Simulation summary

1T-hafnium diselenide (space group #164) was studied in GW (G0W0 from LDA), where its calculated band gap equals 0.77 eV. As measured, it has a band gap of 1.1 eV.
Within HSE06@PBE, the indium aluminum oxide InAlO₃ (space group #194) (at 1.5 GPa) is found to have a calculated band gap of 4.05 eV.
Sc3AlGaN5 (space group Imm2) was studied in DFT-HSE06, where its calculated band gap equals 1.96 eV.
In₃AlP₂Bi₂ (space group #160) was studied in DFT (LDA), where its calculated band gap equals 0.00 eV.
Within DFT-PBE, W₃CP₂ (space group #155) is found to have a calculated band gap of 0.00 eV.
Within DFT-PBEsol, the indium aluminum nitride InAl₂N₃ (space group #119) (constrained to the GaAl₂N₃ lattice) is found to have a calculated band gap of 2.24 eV.
Within DFT-r2SCAN, calcium (space group #229) is found to have a calculated band gap of 0.00 eV. When Ca (phase not stated) is measured, the band gap is 0 eV (metallic, no gap).
CZTS (space group #121) (+1.6% axial strain along [001] at fixed cross-section) was studied in LAK, where its calculated band gap equals 0.58 eV.
A two-dimensional crystal of Re₂S₃Se (constrained to the W₂S₃Se lattice) was studied in DFT-HSE06, where its calculated band gap equals 0.00 eV.
Within HSE06@PBE, SnSi₂O₆ (space group #21) is found to have a calculated band gap of 4.99 eV.
SnGe₂SeTe₂ (space group #156) (-1.5% (0001) biaxial strain) was studied in DFT-PBEsol, where its calculated band gap equals 0.22 eV.
TiNiSi-type MnCoSi was studied in LDA (VWN), where its calculated band gap equals 0.00 eV.
LaYAl2S6 (space group R32) (+2.4% biaxial strain in the (0001) plane, other dimensions held) was studied in HSE06@PBE, where its calculated band gap equals 2.34 eV.
Within HSE03, wurtzite cadmium oxide is found to have a calculated band gap of 0.90 eV. Measurements on CdO (Fm-3m) find an optical gap of 2.5 eV (direct).
the zirconium vanadium nitride ZrVN₂ (space group #187) (constrained to the ZrTiN₂ lattice) was studied in AM05, where its calculated band gap equals 0.00 eV.
Within HSE06@PBE, GeSi₇C₈ (space group #6) (constrained to the SnSi₇C₈ lattice) is found to have a calculated band gap of 2.89 eV.
Within DFT-PBEsol, the rubidium calcium indium phosphide RbCaInP₂ (space group #115) (+1.2% (001) biaxial strain) is found to have a calculated band gap of 0.76 eV.
Hf₃Zr₂S₅Te₅ (space group #156) (+0.5% (0001) biaxial strain) was studied in PBE+D3(BJ), where its calculated band gap equals 0.00 eV.
Within DFT-PBE, the magnesium zinc selenide MgZnSe₂ (space group #160) is found to have a calculated band gap of 1.56 eV.
Within DFT-HSE06, the indium aluminum fluoride InAl₂F₉ (space group #123) (at 3 GPa) is found to have a calculated band gap of 7.27 eV.
BaFCl (space group #129) (constrained to the PbFCl lattice) was studied in DFT (LDA), where its calculated band gap equals 4.61 eV.
In₃Ga₃NAs₅ (space group #6) (uniaxial [001] strain of +0.8%) was studied in DFT-PBEsol, where its calculated band gap equals 0.00 eV.
Within DFT-r2SCAN, the zirconium platinum selenide ZrPt₃Se₈ (space group #10) (+0.8% (001) biaxial strain) is found to have a calculated band gap of 0.00 eV.
Within DFT-PBE, the sodium silver oxide NaAgO (space group #216) (+2% (001) biaxial strain) is found to have a calculated band gap of 0.00 eV.
Within PBE+D3(BJ), NbMoSe2Te2 (space group P3m1) is found to have a calculated band gap of 0.00 eV.
cinnabar-type mercury telluride (+2% biaxial (0001) strain at constant perpendicular cell length) was studied in DFT-PBE, where its calculated band gap equals 0.84 eV. Experiment gives unstrained HgTe (F-43m) a band gap of 0.0 eV (300 K).
Within DFT-PBE, the sodium bismuth selenide NaBiSe₂ (space group #166) is found to have a calculated band gap of 1.09 eV.
h-scandium nitride was studied in PBEsol0, where its calculated band gap equals 2.09 eV. Experimentally, ScN (Fm-3m) has a band gap of 0.9 eV.
Within DFT-r2SCAN, half-Heusler NiTiSb (constrained to the NiMnSb lattice) is found to have a calculated band gap of 0.00 eV.
the indium aluminum gallium nitride In₃AlGa₂N₆ (space group #157) (+3% axial strain along [0001] at fixed cross-section) was studied in PBE0@PBE, where its calculated band gap equals 1.99 eV.
HfSnSi₂O₈ (space group #119) (uniaxial [001] strain of -1%) was studied in DFT-PBEsol, where its calculated band gap equals 2.95 eV.
PbCdSeTe (space group #160) was studied in rev-vdW-DF2, where its calculated band gap equals 0.76 eV.